DFT results

## cubic Laves phase LaPt$_{2}$
DFT (PBE) results
cell volume per atom: 20.3 Å^3/atom
expt.: volume 19.63 Å³/atom (diffraction)

## lutetium nickel borocarbide (LuNi$_{2}$B$_{2}$C) (I4/mmm, tetragonal)
DFT (PBE) results
cell volume per atom: 10.6 Å^3/atom

## L10 PtZn (P4/mmm)
DFT (r2SCAN) results
cell volume per atom: 14.2 Å^3/atom
expt.: volume 14.40 Å³/atom (diffraction)

## B2 YZn, under biaxial strain of +1% in the (001) plane
SevenNet-0 (machine-learned potential) results
cell volume per atom: 23.2 Å^3/atom
expt.: unstrained YZn (Pm-3m): volume 22.90 Å³/atom (diffraction)